Computed values

Formula  Symmetry  System  Method  Remark  Result  measured
zinc-blende ZnSe (110)  F-43m  d_slab = 8.0 Å  PBEsol  -  nearest-neighbor distance averaged over all atoms 2.392 Å; geometric slab thickness excluding atomic radii 6.365 Å; closest atom–atom distance 2.382 Å  -
fcc Al  -  -  r²SCAN+rVV10  -  direction-averaged Drude plasma frequency 12.38 eV; ρ0λ averaged over transport directions 5.219 10⁻¹⁶ Ω m²  plasma energy = 15.1 eV (Drude plasma energy), product of resistivity and mean free path = 7.6 10⁻¹⁶ Ω m² (single crystal, by Fuchs' model, residual resistivity against thickness)
InTaS2Se2  Pm  2D sheet, 3L  r2SCAN  doubtful  ionization energy 5.85 eV  -
spinel CdCr2S4  Fd-3m  -  WC  doubtful: it includes the strain energy of another functional's geometry  formation energy per atom -0.77 eV atom⁻¹  -